With DFT-HSE06, we obtain for zeta-niobium pentoxide a calculated energy band gap of 4.07 eV. Measurements on Nb2O5 (phase not stated) find a band gap of 3.4 eV (n-type).
Calculations on YNi5P3 [Cmcm, #63] with DFT-r2SCAN yield a formation energy from the elements of -0.83 eV per atom.
With DFT-r2SCAN, we obtain for Rb2Ga2O(OH)6 [Aea2, #41] a formation energy from the elements of -1.55 eV per atom.
Calculations on Pd2Pt3Zn3 [Immm, #71] with DFT-r2SCAN yield a single-crystal elastic constant C11 of 221 GPa, a single-crystal elastic constant C12 of 161 GPa, a single-crystal elastic constant C13 of 176 GPa, a single-crystal elastic constant C22 of 245 GPa, a single-crystal elastic constant C23 of 167 GPa and a single-crystal elastic constant C33 of 245 GPa.
Calculations on Ni2Pt6Zn [P42/mnm] with DFT-r2SCAN yield a Vzz(Ni) of 5.02 ×10²¹ V/m², a (Vxx − Vyy)/Vzz at the Ni site of 0.53, an abs(CQ) for Ni of 19.7 MHz, a highest NQR transition frequency for Ni of 10.3 MHz, a Vzz(Zn) of -2.33 ×10²¹ V/m² and a (Vxx − Vyy)/Vzz at the Zn site of 0.30.
With r²SCAN+rVV10, we obtain for C20H20AsF6O4S12 [P-1, #2] a lightness (L*) of 40, an a* value of -1, a b* coordinate in CIELAB colour space of -6 and a CIE 1976 a,b chroma of 6.
Calculations on Fe3Si4 [C2/m] with DFT-r2SCAN yield a Fe 3d partial density of states at the Fermi level per eV per Fe atom of 0.47 and a Si 3p partial density of states at the Fermi level per eV per Si atom of 0.14.
Calculations on ZrTi2Ge [Cmcm, #63] with DFT-r2SCAN yield a bare intraband plasma frequency ħω_p of 3.13 eV, a smallest eigenvalue of the unscreened plasma frequency tensor of 2.03 eV, a lowest plasmon energy ħω_pl of 17.43 eV, an absorptance averaged over the solar spectrum in the opaque limit of 46 %, a daylight transmittance of a 10 nm film of 25 % and a spectral width of the hyperbolic regime of 0.00 eV.
With r²SCAN+rVV10, we obtain for bismuth-IV a volume-specific absorption cross-section σ_abs/V of a small sphere in H₂O (400–700 nm) of 8.6 μm²/μm³ and a volume-specific absorption cross-section σ_abs/V of a small sphere in H₂O (700–1350 nm) of 2.3 μm²/μm³.
Calculations on sarcopside-type Co3(PO4)2 [P21/c] with DFT-HSE06 yield a calculated smallest direct gap of 4.57 eV.
With r²SCAN+U, we obtain for Ac2CoMnO6 [Fm-3m, #225] an actinium 5f occupation number per atom of 0.4, an actinium 5f band centre (filled states only, valence band top at zero) of -3.10 eV, an oxygen 2p occupation number per atom of 4.9 and an oxygen 2p band centre (filled states only, valence band top at zero) of -3.04 eV.
Calculations on V4SnC2As [P-6m2] with DFT-r2SCAN yield a V 3d partial density of states at the Fermi level per eV per V atom of 0.89, a Sn 5s partial density of states at the Fermi level per eV per Sn atom of 0.046, a Sn 5p partial density of states at the Fermi level per eV per Sn atom of 0.17, a C 2p partial density of states at the Fermi level per eV per C atom of 0.070, an As 4s partial density of states at the Fermi level per eV per As atom of 0.014 and an As 4p partial density of states at the Fermi level per eV per As atom of 0.10.
With DFT-r2SCAN, we obtain for Mn2IrSi [I-4m2, #119] an average volume per atom of 13.2 Å^3/atom.
Calculations on ZrTaB4 [P6/mmm, #191] with DFT-r2SCAN yield a bulk elastic modulus of 278 GPa.
With DFT-r2SCAN, we obtain for Hf3ZrCo2 [Fmm2] a DOS at the Fermi level of 0.70 per eV per atom.
With DFT-r2SCAN, we obtain for ordered Bi2Te1.5S1.5 [R3m, #160] an electronic band gap at the r2SCAN level without SOC of 0.56 eV. Experimentally, Bi2Te1.5S1.5 (alloy, R-3m) has a band gap of 0.2 eV (ARPES at 10-80 K).
With DFT-r2SCAN, we obtain for Zr5GeSb2 [I4/mcm, #140] a ρλ figure of merit along the worst transport axis of 33.8 ×10⁻¹⁶ Ω m².
With r²SCAN+U, we obtain for Tutton salt Tl2Cu(SeO4)2·6H2O an average volume per atom of 11.5 Å^3/atom.
With DFT-r2SCAN, we obtain for Ca2Pd3Au3 [Pmmm, #47] a density of states at the Fermi energy including spin-orbit interaction of 0.17 per eV per atom.
Calculations on WRh3 [Pmmn, #59] with DFT-r2SCAN yield a volume-specific absorption cross-section σ_abs/V of a small sphere in H₂O (400–700 nm) of 6.1 μm²/μm³ and a volume-specific absorption cross-section σ_abs/V of a small sphere in H₂O (700–1350 nm) of 2.9 μm²/μm³.
With DFT-r2SCAN, we obtain for AgAsSe2 [P4mm, #99] a spectral reflectance R(λ) at 450 nm of 52 %, a spectral reflectance R(λ) at 550 nm of 58 %, a spectral reflectance R(λ) at 633 nm of 61 % and a spectral reflectance R(λ) at 650 nm of 61 %.
With r²SCAN+rVV10, we obtain for Rb3NaCu2P2 [Pm, #6] an average QTAIM atomic volume of Rb of 27.6 Å^3, an average QTAIM atomic volume of Na of 12.0 Å^3, an average QTAIM atomic volume of Cu of 21.6 Å^3 and an average QTAIM atomic volume of P of 37.8 Å^3.
With r²SCAN+U, we obtain for La3Al2CrO9 [P-3m1, #164] a m* of holes parallel to the (001) plane of 4.0 mₑ.
Calculations on InHfSe2 [R3m, #160] with r²SCAN+rVV10 yield a Vzz(In) of 12.3 ×10²¹ V/m², a (Vxx − Vyy)/Vzz at the In site of 0.00, an abs(CQ) for In of 230 MHz, a highest NQR transition frequency for In of 38.3 MHz, a Vzz(Hf) of -7.01 ×10²¹ V/m² and a (Vxx − Vyy)/Vzz at the Hf site of 0.00.